DFT results

r2SCAN meta-GGA predicts that Tl4O(CO3) (C2/m) has a formation energy of -1.0 eV/atom. r2SCAN meta-GGA gives hexagonal Bi4Zn3Ba3 (P6_3mc) a density of 6.82 g/cm³, an energy above competing phases of 117 meV/atom and a cohesive energy of 2.57 eV/atom. HSE06 hybrid DFT predicts that monoclinic MoLuO4F (P2_1/c) has a formation energy of -2.9 eV/atom. r2SCAN meta-GGA predicts that trigonal Y8Si (P-3m1) (remark: the magnetic order is undecided) has a net magnetic moment of 0.0 μB/atom. HSE06 hybrid DFT predicts that orthorhombic VAg3O4 (Cmcm) has a net magnetic moment of 0.0 μB/atom. r2SCAN meta-GGA predicts that Mo2FeB2 (P-6m2) has a volume of 11 Å³/atom. When Mo2FeB2 (P4/mbm) is measured, the volume is 10.60 Å³/atom (diffraction). r2SCAN meta-GGA gives Ba2Fe3IrAs4 (Ibam) a bulk modulus of 68 GPa. r2SCAN+U+rVV10 predicts that triclinic SnCrF7 (P-1) has a formation energy of -2.8 eV/atom. r2SCAN+rVV10 gives LiSrCuGeSe4 (I-4) a formation energy of -1.0 eV/atom. r2SCAN meta-GGA gives tetragonal HgMn3 (P-4m2) a largest atomic moment of 4.06 μB, a magnetisation of 0.00 T, a size of the spin polarisation at Fermi level of 0.00 % and a lead of parallel spins over the best other order of -38 meV per magnetic atom. r2SCAN+rVV10 predicts that monoclinic SnCd2Cu2Se5 (C2) (no spin) has a volume of 25 Å³/atom. r2SCAN meta-GGA predicts that 1T-PdTe2 has a shear modulus of 22 GPa and a Young's modulus of 58 GPa. r2SCAN+rVV10 gives V3Se5 (P21/m) a largest atomic moment of 1.94 μB and a magnetisation of 0.36 T. r2SCAN+rVV10 gives orthorhombic UAu2Te6 (Cmcm) a largest atomic moment of 2.12 μB, a magnetisation of 0.00 T, a size of the spin polarisation at Fermi level of 0.00 % and a lead of parallel spins over the best other order of -14 meV per magnetic atom. r2SCAN meta-GGA gives monoclinic Al2ZnSiO6 (P2/c) a density of 4.31 g/cm³, an energy above competing phases of 63 meV/atom and a cohesive energy of 5.91 eV/atom. r2SCAN+U predicts that BaLaMnF7 (P21/c) has a volume of 15 Å³/atom.